First-principles data

crystal	symmetry	functional	volume [Å³ per atom]	expt.
TiO2-II	Pbcn	PBE	10.5	TiO2 (P42/mnm): volume 10.39 Å³/atom (300 K, diffraction)
MgVSbO6	No. 8	PET-OMAD-S (machine-learned potential)	11.7	-
Ga4SbP3	P-43m	MACE-MPA-0 (machine-learned potential)	22.9	-
Sc5InN6	No. 12	PET-OMAD-S (machine-learned potential)	11.4	-